Formula & Space group & System & experimental value & Functional & Remark & Volume [Å³/atom] \\
\hline
Mn6C2O & #136 & - & - & r²SCAN & - & 11 \\
EuAg2Si2 & #139 & +0.8% biaxial strain parallel to (110) & unstrained EuAg2Si2 (I4/mmm): volume = 19.48 Å³/atom (diffraction) & PET-OMat-S (machine-learned potential) & - & 20 \\
Bi2TeO6 & #41 & -0.75% biaxial strain parallel to (001) & - & r²SCAN & - & 13 \\
VSnO4 & #31 & - & - & GGA-PBEsol & - & 12 \\
BaCdZnBi2 & #36 & - & - & GGA-PBEsol & - & 31 \\
Ni3Cu2Zn3 & Immm & - & - & r²SCAN & - & 12 \\
LiIn3P2Te2 & P-4m2 & - & - & r²SCAN & - & 29 \\
Mn2FePtPd2 & #99 & - & - & GGA-PBEsol & not the ground state & 14 \\
SrCa2In2As4 & #1 & P1 site ordering & - & GGA-PBEsol & - & 28 \\
CrAu2 & #62 & - & - & HSE & not the ground state & 17 \\
Si3Ge5O16 & #1 & at p = 3 GPa & - & SevenNet-0 (machine-learned potential) & - & 13 \\
2H-YCuO2 & #194 & - & - & GGA-PBEsol & - & 15 \\